Calculated properties

Nb4S3Se5 [P3m1], -1.2% uniaxial strain along [1-100]; LDA; electronic density of states near the Fermi level (within about 0.4 eV): 0.740 states/eV per atom
cubic MoBaO3, -1% uniaxial strain along [001]; WC; mean atomic volume: 12.9 Å³/atom
monoclinic AuPd [Cm]; EAM (force field); mean atomic volume: 15.9 Å³/atom
orthorhombic RhMnCaAs2 [F222]; PBEsol (remark: doubtful: it relaxed to a cell whose proportions differ from the given one's by over 8%); electronic density of states near the Fermi level (within about 0.4 eV): 0.610 states/eV per atom; highest Γ-point phonon frequency of the simulation cell: 298.3 cm-1
cubic Na2CsSb [Fm-3m]; SOGGA; mean atomic volume: 31.5 Å³/atom
BaTiO3 [Amm2], +3% shear strain between [010] and [001]; LDA+U; orientationally averaged electronic relative permittivity εr,∞: 5.498; directionally averaged long-wavelength refractive index: 2.345; vs experiment: unstrained BaTiO3 (P4mm): electronic permittivity 5.76 (square of refractive index); unstrained BaTiO3 (orthorhombic, Amm2): refractive index 2.395 (at 589 nm, least principal value)
hexagonal Al2Ni4ZrY [P-6m2]; r2SCAN; electronic density of states near the Fermi level (within about 0.2 eV): 0.694 states/eV per atom
tetragonal AlGaBeSe4 [I-4], +0.8% biaxial strain in the (001) plane; PBEsol (remark: without LO-TO splitting); top zone-centre optical mode: 491 cm-1
monoclinic ordered GaTe0.75Se0.25 [Pm], +4.5% shear strain between [100] and [010]; GLLB-SC; computed direct band gap: 1.038 eV
wurtzite boron phosphide [P6_3mc]; DD-RSH-CAM (remark: doubtful: the step to a band edge, which was taken from another method's bands, may not hold here); computed VBM–CBM gap: 1.80 eV; vs experiment: BP (F-43m): band gap 2.2 eV (powder, optical spectroscopy)
Hf2Ti2As [P-3m1]; MGGAC; electronic density of states near the Fermi level (within about 0.2 eV): 0.613 states/eV per atom
Y2LuAlO [P4/mmm], at 10 GPa; r2SCAN; ΔV/V: -8.838 %
trigonal ordered La3CuSi0.5Ge0.5Se7 [P3]; r2SCAN (remark: without LO-TO splitting); top zone-centre optical mode: 435 cm-1
NbMnAl2 [Imm2]; SCAN+rVV10; mean atomic volume: 13.9 Å³/atom
rhombohedral InRbS2 [R-3m]; HSE06; average electron effective mass: 0.22 m_0
Ba2HfO4 [I4/mmm], on the lattice of Ba2GeO4; HSE06+BSE; RI at 589 nm (incl. excitons): 2.106
rhombohedral TiMn2CdO6 [R3]; r2SCAN (remark: without LO-TO splitting); top zone-centre optical mode: 644 cm-1
monoclinic Sc3InY2O6 [C2/m]; AM05; electronic density of states near the Fermi level (within about 0.4 eV): 0.352 states/eV per atom
tetragonal CdBa3N2O [P4/mmm]; HSE06; K0: 60 GPa
orthorhombic ordered YHf0.5Ti1.5Ir2 [C222], +1.6% uniaxial strain along [100]; HSE06; computed VBM–CBM gap: 0.00 eV
monoclinic Pb2Si3 [C2/m]; r²SCAN+rVV10; computed VBM–CBM gap: 0.00 eV
tetragonal scheelite lutetium niobate, +1% biaxial strain in the (001) plane; r²SCAN+D3(BJ)-ATM; orientationally averaged electronic relative permittivity εr,∞: 4.567; directionally averaged long-wavelength refractive index: 2.137; birefringence n∥ − n⊥ relative to the optic axis: -0.086
K2N3I [P4/mbm]; PBEsol; εs: 6.9
NiAs-type niobium monosulfide, +3% biaxial strain in the (10-10) plane, other dimensions held; r2SCAN; electronic density of states near the Fermi level (within about 0.2 eV): 0.708 states/eV per atom; Fermi-surface average of vF: 5.097 10⁵ m/s; strain energy: 35.56 meV/atom; half-trace of the in-plane stress tensor (compression negative): 11.37 GPa